Simulation summary

DFT-PBEsol run on V2ZrC [P6_3/mmc] finished: lowest optical phonon at the zone centre (negative if imaginary) = -87.49 cm⁻¹
DFT-r2SCAN run on SrCrF6 [R-3m] (remark: doubtful: the run may have ended in a false, metastable or unconverged electronic or spin state) finished: lowest optical phonon at the zone centre (negative if imaginary) = -706.7 cm⁻¹
DFT-r2SCAN run on TiIn4N5 [I-4m2] finished: lowest optical phonon at the zone centre (negative if imaginary) = 71.87 cm⁻¹
DFT-r2SCAN run on GaAl4P5 [I-4], -0.5% biaxial strain in the (110) plane finished: lowest optical phonon at the zone centre (negative if imaginary) = 142.1 cm⁻¹, mean electronic relative permittivity = 7.694, long-wavelength refractive index (mean over directions) = 2.774
DFT-r2SCAN run on KAgO2 [C2/c] finished: lowest optical phonon at the zone centre (negative if imaginary) = 98.52 cm⁻¹, mean electronic relative permittivity = 3.771, long-wavelength refractive index (mean over directions) = 1.942
MACE-MPA-0 (machine-learned potential) run on ZrAg2Cs2S3Se [P1] finished: lowest optical phonon at the zone centre (negative if imaginary) = 27.88 cm⁻¹
DFT-r2SCAN run on Ta2ZrC2 [Immm] finished: lowest optical phonon at the zone centre (negative if imaginary) = 152.1 cm⁻¹
Stillinger-Weber (force field) run on ordered Cd0.25Zn0.75S0.75Se0.25 [P3m1] finished: lowest optical phonon at the zone centre (negative if imaginary) = 59.39 cm⁻¹
DFT-r2SCAN run on Cu3Ir2Pt [P-6m2], biaxially strained by +1.5% in the (0001) plane finished: lowest optical phonon at the zone centre (negative if imaginary) = 42.44 cm⁻¹
SevenNet-0 (machine-learned potential) run on Pt2Ru [P-3m1] finished: lowest optical phonon at the zone centre (negative if imaginary) = 49.72 cm⁻¹
DFT-PBEsol run on NiRhZr6 [Pm-3] finished: lowest optical phonon at the zone centre (negative if imaginary) = 94.17 cm⁻¹
SevenNet-0 (machine-learned potential) run on TiTa2N3 [Amm2] finished: lowest optical phonon at the zone centre (negative if imaginary) = 91.78 cm⁻¹
DFT-PBEsol run on Co2AlSi [Fm-3m], +1.6% biaxial strain in the (110) plane, other dimensions held finished: lowest optical phonon at the zone centre (negative if imaginary) = 215.0 cm⁻¹
HISS run on AuAgPt2 [P2/m] finished: lowest optical phonon at the zone centre (negative if imaginary) = 66.36 cm⁻¹
DFT-PBEsol run on KMgPCl6 [P312], +3.6% biaxial strain in the (10-10) plane finished: lowest optical phonon at the zone centre (negative if imaginary) = 51.73 cm⁻¹, mean electronic relative permittivity = 3.155, long-wavelength refractive index (mean over directions) = 1.776
DFT-PBEsol run on Ba2Zn4Bi3P [C222], +3% biaxial strain in the (001) plane finished: lowest optical phonon at the zone centre (negative if imaginary) = 29.09 cm⁻¹
DFT-HSE06 run on Pt5Tl [Cmmm] finished: lowest optical phonon at the zone centre (negative if imaginary) = 66.51 cm⁻¹
DFT (LDA) run on Al2CuTi [P4/mmm] finished: lowest optical phonon at the zone centre (negative if imaginary) = 163.7 cm⁻¹
DFT-r2SCAN run on Cd2MgTe3 [Cmc2_1], uniaxial strain ε = -2.25% along [001] finished: lowest optical phonon at the zone centre (negative if imaginary) = 29.92 cm⁻¹, mean electronic relative permittivity = 6.344, long-wavelength refractive index (mean over directions) = 2.519
DFT-PBEsol run on SrO [P6_3/mmc] finished: lowest optical phonon at the zone centre (negative if imaginary) = 116.1 cm⁻¹, mean lattice thermal conductivity at 300 K = 7.962 W/(m K), lattice thermal conductivity across the c axis at 300 K = 7.599 W/(m K), lattice thermal conductivity along the c axis at 300 K = 8.689 W/(m K), mean lattice thermal conductivity at 300 K with a single isotope of each element = 7.985 W/(m K) [measured: SrO (Fm-3m): thermal conductivity 12 W/(m K) (300 K); SrO (rocksalt, Fm-3m): thermal conductivity 11 W/(m K) (270 K)]
DFT-PBEsol run on Al2AuCuS4 [I-4] finished: lowest optical phonon at the zone centre (negative if imaginary) = 23.34 cm⁻¹
DFT-PBEsol run on Pd10TaHf [C2/m] finished: lowest optical phonon at the zone centre (negative if imaginary) = 77.45 cm⁻¹
rVV10 run on BiSeBr [P2_1/m] finished: lowest optical phonon at the zone centre (negative if imaginary) = 27.06 cm⁻¹
DFT-PBEsol run on Au3KS2 [P-3m1] finished: lowest optical phonon at the zone centre (negative if imaginary) = 45.57 cm⁻¹, mean electronic relative permittivity = 7.200, long-wavelength refractive index (mean over directions) = 2.683